DFT results

[DFT-HSE06] Ga2AlP3 [Cmc21]: calculated bandgap = 2.31 eV
[DFT-HSE06] GaAlAsN [P3m1, #156]: calculated bandgap = 0.00 eV
[vdW-DF-cx] N [C2/c, #15]: calculated bandgap = 7.25 eV; vs experiment: N2 (Pa-3): optical gap 8.5 eV (film, 6 K, VUV absorption)
[WC] TaCo2Ga [Fm-3m]: calculated bandgap = 0.00 eV
[DFT-HSE06] BaBiAsO₆ [P312, #149], in the unit cell of SrBiAsO₆: calculated bandgap = 3.31 eV
[DFT-HSE06] Sc2HfPt3 [Immm]: calculated bandgap = 0.00 eV
[DFT-r2SCAN] AlGa₃O₄ [P1, #1]: calculated bandgap = 2.51 eV
[DFT-HSE06] Ag2HgGeTe4 [I-42m]: calculated bandgap = 0.23 eV
[BEEF-vdW] AlCu [Cm]: calculated bandgap = 0.00 eV; vs experiment: AlCu (C2/m): band gap 0 eV (metallic, no gap)
[DFT-HSE06] NaMoTl₂F₆ [Fm3̄m, #225], +2% (111) biaxial strain, out-of-plane dimension fixed: calculated bandgap = 2.66 eV
[DFT-HSE06] Cu₃Al₅ [Pmm2, #25]: calculated bandgap = 0.00 eV
[DFT-HSE06] rutile FeO₂ (remark: not the ground state; doubtful): calculated bandgap = 0.00 eV
[DFT-PBEsol] Eu₃InO [Pm3̄m, #221]: calculated bandgap = 0.00 eV
[HSE06+D3(BJ)] VPt₂S₅Se [P3m1, #156]: calculated bandgap = 0.00 eV
[DFT-HSE06] RbIO₃ [R3c, #161]: calculated bandgap = 3.97 eV; vs experiment: RbIO3 (R3m): band gap 4.0 eV (powder)
[HISS] TmBi₂O₄Br [P4/mmm, #123], (001)-plane biaxial strain: -0.75% (remark: doubtful: the run may have ended in a false, metastable or unconverged electronic or spin state): calculated bandgap = 0.00 eV